We ran hybrid DFT (HSE06) on neutral v(I) (5-fold site) in rubidium hexaiodopalladate(IV) [No. 87] (36-atom supercell, referenced to the pure elements) (remark: doubtful: it includes the strain energy of another functional's geometry) and found that its ΔE_f is 0.39 eV.
When TaNiSi [No. 62] is calculated with DFT (r2SCAN), the calculated band gap E_g is 0.00 eV.
We ran HSE06+D3 on an ultrathin sheet of Hf₃Zr₂S₈Te₂ [No. 8] (2 layers thick) and found that its calculated direct band gap is 0.756 eV.
When Ta₂Ag [No. 2] is calculated with DFT (r2SCAN), the a-axis length is 3.388 Å, the b-axis length is 5.478 Å, the length of lattice vector c is 6.380 Å, the theoretical density is 14.50 g/cm3, the average distance from each atom to its closest neighbor is 2.759 Å and the average distance d_avg from Ag to the 14 nearest atoms is 3.070 Å.
When In₂AlAsSb₂ [No. 1] is calculated with DFT-PBEsol, the median ħω of optical transitions is 2.887 eV.
When N(C) (next to 3 Nb and 1 Si) in TaNb₂SiC₄ [No. 156] (1 of 16 replaced) is calculated with DFT (r2SCAN), the a-axis length is 3.291 Å, the length of lattice vector c is 11.21 Å, the ⟨d⟩ from the doped site to its 4 NNs is 2.020 Å and the relative change in mean atomic volume is -0.521 %.
We ran DFT (r2SCAN) on neutral Mg(In) (site 2 of 5) in MgLa₃In₁₂ [No. 123] (32-atom supercell, referenced to the pure elements) and found that its ΔE_f is -0.11 eV.
When Br substituting for Te in Ir2AuTe4 [Fd-3m] (1 in 32) is calculated with hybrid DFT (HSE06), the N(E) within ~0.4 eV of E_F is 0.297 states/eV per atom.
When neutral v(Ag) in BaAgO₂ [No. 123] (32-atom supercell) is calculated with DFT (r2SCAN), the N(E) within ~0.4 eV of E_F is 0.408 states/eV per atom.
When a slab model of the (001) surface of Ca₄LaSe₅ (≈15-Å-thick layer, film plane {100} in the underlying cubic frame, outermost Ca exchanged for Sr) is calculated with hybrid DFT (HSE06), the E_vac − E_F is 1.99 eV.
When PrMnSi [No. 129] is calculated with rev-vdW-DF2+U, the N(E) within ~0.2 eV of E_F is 1.329 states/eV per atom, the spin polarization near E_F is 41.37 % and the maximum spin magnetic moment on a single atom is 2.327 Bohr magnetons. In experiments on PrMnSi (Pmmn), the ordered moment is 2.86 μB (for Mn, 2 K, neutron powder diffraction).
When Cu₄ZrSnS₆ [No. 8] is calculated with PET-MAD-S 1.6 (machine-learned potential), the formation enthalpy is -0.70 eV atom⁻¹.
When neutral Hᵢ in FeNi₁₄Si [No. 123] (32-atom supercell, referenced to the pure elements) is calculated with GAM (remark: doubtful: it includes the strain energy of another functional's geometry), the ΔE_f is 0.12 eV.
When W(Si) in orthorhombic silicon(IV) selenide (1 of 16 replaced) is calculated with HSE06+D3(BJ), the calculated occupied-unoccupied gap is 1.434 eV.
We ran DFT-PBEsol on LaFe₂Si [No. 166] (remark: without LO-TO splitting) and found that its highest Γ-point phonon frequency is 420 cm^-1.
We ran hybrid DFT (HSE06) on the YAuSi (112̄0) surface [No. 187] (film thickness 6.4 Å) and found that its calculated band gap E_g is 0.00 eV.
We ran v2-sregTM on the MgCdZnTe₃ (100) surface [No. 44] (film thickness 8.9 Å) and found that its EA is 3.54 eV.
We ran DFT-PBEsol on neutral Ti(In) in Ti₃Au₂In [No. 123] (24-atom supercell) (remark: doubtful) and found that its net spin magnetization integrated over the cell is 1.655 Bohr magnetons.
We ran DFT-PBEsol on BaBi2 [I41/amd] and found that its a-axis length is 6.665 Å, its length of lattice vector c is 9.482 Å, its theoretical density is 8.756 g/cm3, its average distance from each atom to its closest neighbor is 3.525 Å and its average distance d_avg from Bi to the 6 nearest atoms is 3.339 Å.
We ran hybrid DFT (HSE06) on a neutral Sc-on-Al antisite in Y3Sc2Al3O12 [Ia-3d] (80-atom cell) and found that its calculated largest spacing between adjacent energy levels near the Fermi level is 6.279 eV and its calculated occupied-unoccupied gap is 6.279 eV. When undoped Y3Sc2Al3O12 (garnet, Ia-3d) is measured, the band gap is 6.0 eV (298 K).
When Ru substituting for Cd in rock-salt CdS [Fm-3m] (1 in 27) is calculated with r²SCAN+rVV10 (remark: doubtful), the substitution energy E_sub is 1.73 eV.
When the Cd₂Zn₃STe₄ (112̄0) surface [No. 160] (film thickness 4.3 Å) is calculated with r²SCAN+rVV10, the EA is 3.07 eV.
When Y4Au3Zn [P4/mmm] is calculated with r²SCAN+SOC, the N(E) within ~0.2 eV of E_F is 0.550 states/eV per atom.
We ran r²SCAN+rVV10 on germanium(II) fluoride [No. 19] and found that its a-axis length is 4.471 Å, its b-axis length is 5.108 Å and its length of lattice vector c is 8.016 Å. Experiment gives it a = 4.682, b = 5.158, c = 8.312 Å (diffraction, on the paper's own axes).
We ran DFT (r2SCAN) on neutral Kᵢ in K₂Na₂SSe [No. 99] (24-atom supercell) and found that its max. displacement of host atoms is 0.494 Å.
We ran DFT (LDA) on the Tl₂ZnF₄ (001) surface [No. 139] (film thickness 6.9 Å) and found that its γ_surf is 0.18 J m⁻².
We ran DFT-PBEsol on the L10 VPt (101) surface (film thickness 11.0 Å) and found that its N(E) within ~0.2 eV of E_F is 0.948 states/eV per atom.
When the Pd₈CuSi₂ (001) surface [No. 71] (film thickness 11.4 Å) is calculated with DFT (r2SCAN), the γ_surf is 1.52 J m⁻².
When AlIn3As4 [P-43m] is calculated with DFT (r2SCAN), the average volume per atom is 26.9 Å³/atom.
We ran hybrid DFT (HSE06) on RbCd4P2As [R-3m] (remark: doubtful: it includes the strain energy of another functional's geometry) and found that its formation enthalpy is -0.27 eV atom⁻¹.
When Nb substituting for Ta in TaCuGa2 [P4/mmm] (1 in 8) is calculated with DFT-PBEsol, the substitution energy E_sub is -0.46 eV.
We ran hybrid DFT (HSE06) on Ga substituting for Au in L12 AuCu3 [Pm-3m] (1 in 8) and found that its N(E) within ~0.4 eV of E_F is 0.238 states/eV per atom.